Computed values

formula; symmetry; system; method; result; observed
Pb8S5SeTe2; P2/m; +4.5% uniaxial strain along [001]; HSE06; "calculated min. direct gap 0.568 eV; energy difference ΔE with respect to the unstrained lattice 9.119 meV/atom; tension-positive uniaxial stress 2.450 GPa"; -
Zn4SSe3; Amm2; -1.5% uniaxial strain along [010]; HSE06; calculated min. direct gap 2.527 eV; -
Rb2AuRhF6; Fm-3m; -; AM05; calculated min. direct gap 0.319 eV; -
LuSF; R-3m; +2.25% shear strain between [0001] and [11-20]; r2SCAN+D3(BJ)-ATM; calculated min. direct gap 3.559 eV; -
CsGeSbCl6; P312; on the lattice of CsGeSbBr6; evGW0@PBEsol; calculated min. direct gap 4.771 eV; -
Mg3In2P4; C2/c; at 6 GPa; vdW-DF3-opt1; calculated min. direct gap 1.110 eV; -
C28H26N4S4; P-1; at 1.5 GPa; ωB97X; calculated min. direct gap 4.590 eV; -
Pb3ZnSTe3; R3m; -; TPSSh; calculated min. direct gap 1.611 eV; -
Zr3TeS5; P31m; -; r2SCAN; calculated min. direct gap 1.316 eV; -
BiSc3O6; R-3; on the lattice of YSc3O6; HSE06; "calculated min. direct gap 4.112 eV; 50th-percentile optical transition energy 8.899 eV"; -
BST50; Imm2; -; HSE06; calculated min. direct gap 3.445 eV; BaSrTi2O6 (alloy, Pm-3m): smallest direct gap = 3.96 eV (film, optical transmittance)
lead metaantimonate; P-31m; at 5 GPa; HSE06@PBE; calculated min. direct gap 3.546 eV; -
SnPb5SeTe5; Pm; -; GW (G₀W₀@r2SCAN); calculated min. direct gap 0.671 eV; -
C10H8Br2Cl2N2Pt; P-1; -; r2SCANh; calculated min. direct gap 3.116 eV; -
potassium hexafluoroaluminate; I4/m; on the lattice of Rb3AlF6; LDA; calculated min. direct gap 5.614 eV; -
sodium indate; R-3m; -1.6% uniaxial strain along [1-100]; TPSS; calculated min. direct gap 2.264 eV; unstrained NaInO2 (R-3m): band gap = 3.9 eV (powder)
zinc sulfide; P63mc; -; PBEsol; calculated min. direct gap 2.097 eV; ZnS (sphalerite, F-43m): band gap = 3.6 eV
Au2B2S2TeSe; C2; -; SCAN+rVV10; calculated min. direct gap 0.348 eV; -
Mg2Ti2Ir2InAl; P-4m2; +1% biaxial strain in the (001) plane; MVS; calculated min. direct gap 1.378 eV; -
Sc2InGaN4; Ima2; at 2.5 GPa; HSE06; calculated min. direct gap 3.171 eV; -
Ba4Hf3Se10; I4/mmm; -; r2SCAN+D3(BJ); calculated min. direct gap 0.960 eV; -
MgIn2SnN4; I-42m; on the lattice of MgIn2GeN4; HSE06; calculated min. direct gap 1.731 eV; -
Lu3IrO6; R-3; -; B3PW91; calculated min. direct gap 4.181 eV; -
Ag2BiAlSe4; C2/m; -; HSE06; calculated min. direct gap 1.527 eV; -
CaPb2O5; P-1; -; MGGAC; calculated min. direct gap 1.300 eV; -
Bi2STe2; P2/m; -; HSE06+D3(BJ); calculated min. direct gap 1.068 eV; Bi2STe2 (R-3m): band gap = 0.22 eV (polycrystal, from the Seebeck coefficient against temperature)
Rb3NbSe2Te2; Fmm2; -; r2SCAN; calculated min. direct gap 1.706 eV; -
Sr2CuO2I; R-3m; -; TASK; calculated min. direct gap 3.397 eV; -
4H-germanium carbide; -; -4.5% uniaxial strain along [0001], other dimensions held; RS-DDH; calculated min. direct gap 3.667 eV; -
C14H10N4O4; P-1; at 2 GPa; HSE06+D3; calculated min. direct gap 4.160 eV; -
Hg4Zn2SeTe5; Cm; -; HSE06; calculated min. direct gap 0.380 eV; -
zinc-blende SiGe; -; -1.2% uniaxial strain along [001]; HSE06; "calculated min. direct gap 2.479 eV; energy difference ΔE with respect to the unstrained lattice 1.169 meV/atom; tension-positive uniaxial stress -1.443 GPa"; -